With rSCAN, we obtain for AlGa2O6Sc (P4/mmm) (at 6 gigapascals) a density of electronic states g(E) within roughly 0.2 eV on either side of the Fermi level of 0.510 states/eV per atom. With MACE-MPA-0 (machine-learned potential), we obtain for CdHf (P4/nmm) a volume per atom of 22.0 Å^3/atom. With PBEsol, we obtain for Al3B3N5As (Amm2) (remark: doubtful: it includes the strain energy of another functional's geometry) an E_f of -0.35 eV/atom. Calculations on M'-type LuO4Ta (under uniaxial strain of +1% in the [010] direction) with r2SCAN yield a volume per atom of 12.0 Å^3/atom. When unstrained LuO4Ta (P2/c) is measured, the volume is 11.92 Å³/atom (diffraction). Calculations on Al4AsNP2 (Pmm2) (at 1.5 gigapascals) with LDA yield a volume per atom of 17.2 Å^3/atom. Calculations on MgS8Y4Zn (F-43m) (under uniaxial strain of +0.75% in the [111] direction) with r2SCAN yield an a-axis length of 11.06 Å, a calculated density of 3.442 g cm⁻³, a mean nearest-neighbour distance of 2.526 Å, a shortest Mg nearest-neighbour distance of 2.476 Å, a longest Mg bond length in the first coordination shell of 2.483 Å and a mean lateral strain ε_lat of -0.214 %. With PBE+U, we obtain for CrCu8O6 (P6_3cm) a magnetization M of 0.13 Bohr magnetons per atom. With LDA, we obtain for SnCdO2 (P4mm) a volume per atom of 16.2 Å^3/atom. With r2SCAN, we obtain for As4Ge3 (P31c) a volume per atom of 25.1 Å^3/atom. Calculations on Li4CaMgSn2 (R-3m) with PBE yield a density of electronic states g(E) within roughly 0.2 eV on either side of the Fermi level of 0.144 states/eV per atom. Calculations on CdGe2N4Sn (Cm) (using the SnZnGe2N4 cell parameters) with PBEsol yield a mean nearest-neighbour distance of 1.928 Å and an average of the 3 shortest interatomic distances from the Cd site of 2.334 Å. With HSEsol, we obtain for AgAl3Cu2O6 (C2/m) a calculated minimum direct band gap of 3.702 eV. With PBEsol, we obtain for AlGa2N4Y (Pm) (+1.6% (001) biaxial strain) a calculated band-gap energy of 1.26 eV. Calculations on BeMgO2 (P3m1) with SevenNet-0 (machine-learned potential) (remark: without LO-TO splitting) yield a highest Γ-point phonon frequency of 827 cm⁻¹. Calculations on Fe (I4/mmm) (+2.4% biaxial strain in the (001) plane) with EAM (force field) (remark: doubtful: it relaxed to a cell whose proportions differ from the given one's by over 8%) yield a frequency of the highest optical mode at Γ in the computed cell of 332.4 cm⁻¹, an elastic strain energy of -11.48 meV atom⁻¹ and a half-trace of the in-plane stress tensor (compression negative) of -9.750 GPa. With PET-OMAD-S (machine-learned potential), we obtain for ordered Sn0.75Ge0.25 (P-4m2) ((001) in-plane biaxial strain of -2.4%, no out-of-plane cell relaxation) (remark: without LO-TO splitting) a highest Γ-point phonon frequency of 224 cm⁻¹. With PBEsol, we obtain for HfTiC (R3m) a density of electronic states g(E) within roughly 0.2 eV on either side of the Fermi level of 0.607 states/eV per atom and a mean Fermi velocity ⟨vF⟩ of 3.148 10⁵ m/s. Calculations on Ag2In2SnSb (P-4m2) with RPBE yield a volume per atom of 27.4 Å^3/atom. Calculations on InNbC2 (P3m1) (P3m1 order with 38% unlike pairs) with MACE-MPA-0 (machine-learned potential) yield a volume per atom of 15.4 Å^3/atom. Calculations on SnSSe (P63mc) with LDA yield a volume per atom of 23.5 Å^3/atom. With PBE, we obtain for CdZnSeS (Pmm2) (-2% biaxial strain in the (001) plane) a calculated minimum direct band gap of 0.852 eV. Experimentally, Cd0.5Zn0.5S0.5Se0.5 (wurtzite, P63mc) has a band gap of 2.45 eV (film, 300 K, optical transmission). With PBE+U, we obtain for Cr3MgO8Y (Cm) an a-axis length of 10.32 Å, a length of lattice vector b of 5.948 Å, a lattice constant c of 5.058 Å and a β (conventional cell) of 90.60 degrees. Calculations on alpha-N4Si3 (-2.25% (0001) biaxial strain) with PBE+D3 yield a calculated minimum direct band gap of 5.185 eV. Experiment gives unstrained N4Si3 (P31c) an optical gap of 5.6 eV (powder, diffuse reflectance edge). Calculations on a sheet of S4Se2W3 with r2SCAN yield a calculated minimum direct band gap of 1.857 eV.